Computed values

* InAl2P3 [P3m1]: WC conduction-band effective mass 0.34 m0
* B1 zinc oxide: PBEsol conduction-band effective mass 0.18 m0; vs expt.: ZnO (P63mc): electron mass 0.3 m_e